First-principles data

the barium chloride BaCl2 (Pnma) ((001)-plane biaxial strain: -3.6%) was studied in DFT (PBEsol), where its energy difference ΔE with respect to the unstrained lattice equals 13.14 meV atom⁻¹ and its mean in-plane stress σ∥ (positive = tensile) equals -2.084 GPa. Within DFT (PBE), In5PAs2Sb2 (R3m) (+3% biaxial strain in the (0001) plane) (remark: doubtful) is found to have an average DOS within approximately ±0.2 eV of the Fermi level of 0.054 states/eV per atom. Within DFT (PBEsol), W4Mo3 intermetallic (Fmm2) ((001)-plane biaxial strain: -1%) is found to have a longest Mo bond length in the first coordination shell of 2.731 Å and an εzz (z normal to the (001) plane) of 0.894 %. Within DFT-LDA, LiMnSeTe (Cm) is found to have a net spin moment of 0.00 μ_B/atom. cristobalite-like BPO4 was studied in HSE06 hybrid DFT, where its computed energy band gap equals 9.40 eV. Within GLLB-SC, AgGaSiO4 (I2_12_12_1) (under 3 GPa pressure) is found to have an electron effective mass m* of 0.40 m0. SnGe4SeTe4 (Cm) was studied in PET-OMAD-S (machine-learned potential), where its enthalpy of formation equals -0.16 eV/atom. Within r2SCAN meta-GGA, the yttrium aluminum oxide YAlO3 (R32) (under 6 GPa pressure) is found to have an atomic volume of 11.0 Å3/atom. Experiment gives YAlO3 (P63/mmc) at ambient pressure a volume of 12.34 Å³/atom (diffraction).